DFT results

AlEu<sub>2</sub>O<sub>6</sub>Si (space group C2, monoclinic) by r²SCAN → mean atomic volume 13.7 Å³/atom
CsKSe (space group F-43m) by r2SCAN+rVV10 → mean atomic volume 43.6 Å³/atom
B3 burnt lime by r²SCAN → mean atomic volume 17.7 Å³/atom; vs experiment: CaO (Fm-3m): volume 13.92 Å³/atom (298 K, diffraction)
NpNiB4 (space group Pbam) by r²SCAN → mean atomic volume 9.7 Å³/atom
thorium nitride chloride (space group P4/nmm, tetragonal) by r²SCAN → mean atomic volume 19.5 Å³/atom
Sm2ScN3 (space group P-3m1) by PBE → mean atomic volume 14.7 Å³/atom
Pt<sub>3</sub>SiTh<sub>2</sub> (space group P-1, triclinic) by r²SCAN → mean atomic volume 20.8 Å³/atom
CsTi2ICl4 (space group C2/m) by r2SCAN+U+rVV10 → mean atomic volume 30.2 Å³/atom
rhombohedral graphite (C) (space group R-3m) by r2SCAN+D3 → mean atomic volume 8.8 Å³/atom; vs experiment: volume 8.74 Å³/atom (diffraction)
Br<sub>6</sub>CoNb (space group C2, monoclinic) by r2SCAN+U+rVV10 → mean atomic volume 28.5 Å³/atom
Ba<sub>2</sub>H<sub>5</sub>Ir (space group P4/nmm, tetragonal) by r²SCAN → mean atomic volume 16.4 Å³/atom
LiMn<sub>3</sub>O<sub>6</sub> (space group P2<sub>1</sub>/m, monoclinic) by r2SCAN+U → mean atomic volume 9.7 Å³/atom
Gd<sub>2</sub>Ir<sub>3</sub>NiSi<sub>4</sub> (space group P-4m2, tetragonal) by r²SCAN → mean atomic volume 16.2 Å³/atom
Ba<sub>2</sub>O<sub>6</sub>SrW (space group C2/m, monoclinic) by r2SCAN+rVV10 → mean atomic volume 15.7 Å³/atom
diboron trioxide (space group P6<sub>1</sub>, hexagonal) by r²SCAN → mean atomic volume 7.2 Å³/atom; vs experiment: B2O3 (P3121): volume 9.05 Å³/atom (diffraction)
Co<sub>2</sub>Fe<sub>3</sub>Ir<sub>3</sub> (space group R-3m, rhombohedral) by r²SCAN → mean atomic volume 13.1 Å³/atom
CoO<sub>3</sub>V (space group Cmcm, orthorhombic) by r²SCAN → mean atomic volume 13.9 Å³/atom
CuLiSe (space group P4<sub>2</sub>/mmc, tetragonal) by HSE06 → mean atomic volume 16.8 Å³/atom
CuSCN (space group P63mc) by PBE → mean atomic volume 17.7 Å³/atom; vs experiment: CuSCN (Pbca): volume 16.53 Å³/atom (diffraction)
Os3P (space group P63/mmc) by PBE → mean atomic volume 14.0 Å³/atom
S<sub>4</sub>V<sub>5</sub> (space group I4/m, tetragonal) by r²SCAN → mean atomic volume 14.0 Å³/atom; vs experiment: volume 14.47 Å³/atom (diffraction)
ClNTa (space group P2<sub>1</sub>/m, monoclinic) by r2SCAN+rVV10 → mean atomic volume 17.2 Å³/atom
Dy2SeS2 (space group Immm) by r2SCAN+rVV10 → mean atomic volume 27.1 Å³/atom
Y2SnCl2 (space group P-3m1) by r2SCAN+rVV10 → mean atomic volume 27.9 Å³/atom